1. LaW2SiGeC (#99): HSE06 calculated band gap 0.00 eV
2. Ge3Si7 (#160), +1.5% biaxial strain in the (0001) plane, other dimensions held: GFN1-xTB (tight binding) calculated band gap 0.47 eV; vs measured: Si0.7Ge0.3 (alloy, amorphous): optical gap 1.5 eV (film, hydrogenated (a-SiGe:H), Tauc plot)
3. Ba2Bi2O2Se3 (#12): DD-r²SCANH calculated band gap 2.21 eV
4. RbKAuSb (Ama2): HSE06 calculated band gap 1.61 eV
5. chalcopyrite CdGeP2 (#122): HISS calculated band gap 2.25 eV; vs measured: band gap 1.8 eV
6. Ca2Nb2O7 (#12): sX-LDA calculated band gap 5.51 eV; vs measured: Ca2Nb2O7 (phase not stated): band gap 4.3 eV (powder)
7. InTe (#166), -0.8% biaxial strain in the (0001) plane: LDA calculated band gap 0.25 eV; vs measured: unstrained InTe (tetragonal TlSe-type, I4/mcm): band gap 0.4 eV (77 K, scanning tunnelling spectroscopy)
8. Sr3Lu4O9 (#155): r²SCAN calculated band gap 3.52 eV
9. MgZn3Se2Te2 (Amm2): DD-r²SCANH calculated band gap 2.44 eV
10. dolomite-type SrMgC2O6, -2% biaxial strain in the (0001) plane: r²SCAN calculated band gap 5.73 eV
11. AgInSe2 (#12): PBEsol (remark: doubtful: the gap is so narrow that the bands may be crossed or inverted) calculated band gap 0.06 eV; vs measured: AgInSe2 (chalcopyrite, I-42d): band gap 1.23 eV (100 K, optical absorption)
12. Zr4RuRh (#123): WC calculated band gap 0.00 eV
13. Ba3Y4O9 (#146): HSE06 calculated band gap 4.71 eV; vs measured: band gap 5.59 eV (powder, diffuse reflectance)
14. NaAg4Br5 (#139): DD-RSH-CAM calculated band gap 3.38 eV
15. MgCN2 (#166), -1% biaxial strain in the (11-20) plane: HSE06 calculated band gap 5.17 eV
16. GdCo3Pt2 (#191): HISS calculated band gap 0.00 eV
17. Pb2CdSe2Te (P-3m1): HSE06 calculated band gap 0.94 eV
18. K2CaSn2S4 (#12), +3.6% biaxial strain in the (100) plane, other dimensions held: r²SCAN0+SOC calculated band gap 2.32 eV
19. ErMnFe4 (F-43m): HSE06 calculated band gap 0.00 eV
20. Sc2GaN3 (#164): PBEsol calculated band gap 0.72 eV
21. Ba2HfS2Te2 (#139): HSE06 calculated band gap 0.84 eV
22. In2Al3As4Sb (#160): r²SCAN calculated band gap 0.77 eV
23. RbLiTeO4 (#82): HSE06 calculated band gap 4.94 eV
24. Ga3AlN4 (#215), -0.8% uniaxial strain along [001]: HSE06 calculated band gap 3.63 eV; vs measured: Al0.25Ga0.75N (alloy, amorphous): optical gap 4.1 eV (film, from transmission cutoff near 300 nm, UV-visible transmission)
25. Ga3TeSe2 (#8), +1% biaxial strain in the (001) plane, other dimensions held: r²SCAN+D4 calculated band gap 1.16 eV
26. Pt2Pd3 (#139), +1.5% biaxial strain in the (110) plane: LDA calculated band gap 0.00 eV
27. LaZnSi (I41md): r²SCAN+SOC calculated band gap 0.00 eV
28. CaAg2GeS4 (#23): DD-r²SCANH calculated band gap 1.62 eV
29. Y2PdNiAl4 (#38): HSEsol calculated band gap 0.00 eV
30. W3Al5 (#47), on the lattice of Nb3Al5: TM calculated band gap 0.00 eV
31. VMoSi2 (#25): WC calculated band gap 0.00 eV
32. NaAuF2 (#166): HSE06 calculated band gap 2.74 eV